Simulation summary

Compound & Symmetry & System & Functional & Remark & Result & measured \\
\hline
(100) tetragonal SrHfO3 surface & - & thickness t = 8.6 Å & MACE-MPA-0 (machine-learned potential) & - & surface energy 1.2 J/m² & - \\
(110) orthorhombic TiVSi4 surface & #22 & thickness t = 8.1 Å & GGA-PBEsol & - & density of states within about 0.2 eV of the Fermi level 0.650 states/eV per atom & - \\
(010) orthorhombic ScGaAlN3 surface & #44 & thickness t = 8.8 Å & GGA-PBE & - & mean distance to the nearest neighbour 2.087 Å; distance between the film's outermost nuclei 6.578 Å; shortest distance between two atoms 2.046 Å & - \\
rhombohedral CrFeBr6 & #146 & nanosheet, layer number N = 1 & DFT-LDA & not the ground state; doubtful: the gap is so narrow that the bands may be crossed or inverted & calculated band gap 0.1 eV & - \\
hexagonal Li3Sb & #194 & - & GGA-PBEsol & - & volume 19 Å³ per atom & volume 19.88 Å³/atom (diffraction) \\
(11-20) trigonal CuAgInSn surface & #156 & thickness t = 4.3 Å & GGA-PBEsol & - & density of states within about 0.2 eV of the Fermi level 0.722 states/eV per atom & - \\
TaW & Cmmm & (010) surface, 9.2 Å film & MACE-MPA-0 (machine-learned potential) & - & surface energy 2.8 J/m² & - \\
(100) orthorhombic WVO4 surface & #65 & thickness t = 9.9 Å & GGA-PBEsol & not the ground state & density of states within about 0.2 eV of the Fermi level 0.439 states/eV per atom; spin polarisation near the Fermi level 20.48 %; largest spin moment on one atom 0.976 μB & - \\
(11-20) trigonal TiSi3C4 surface & #156 & thickness t = 7.8 Å & HSE & - & ionization energy 5.1 eV & - \\
(001) orthorhombic CeFeNiSi surface & #63 & thickness t = 6.0 Å & GGA-PBE & doubtful & surface energy 1.7 J/m² & - \\
cubic HfFe2 & #227 & vanadium on the Hf site, 1 out of 8 & GGA-PBEsol & doubtful & lattice constant a 6.842 Å; mean distance from the doped site to its 16 nearest neighbours 2.841 Å; change in volume per atom -1.839 % & - \\
monoclinic ordered Ga0.8Al0.2P0.8As0.2 & #8 & - & r²SCAN & - & volume 21 Å³ per atom & - \\
orthorhombic ordered Sc2Al0.5Ga0.5YN4 & #69 & - & PET-OMAD-S (machine-learned potential) & - & transverse speed of sound in a polycrystal 4.893 km/s; elastic Debye temperature 716.8 K & - \\
wolframite-type ScTaO4 & - & - & PET-MAD-S 1.6 (machine-learned potential) & - & volume 12 Å³ per atom & - \\
(0001) rhombohedral Zr3N2 surface & #167 & thickness t = 10.5 Å & GGA-PBE & - & work function 4.4 eV & - \\
(010) orthorhombic ordered Zr0.5Ti0.5Si surface & #31 & thickness t = 20.3 Å & r²SCAN & - & density of states within about 0.2 eV of the Fermi level 0.436 states/eV per atom & - \\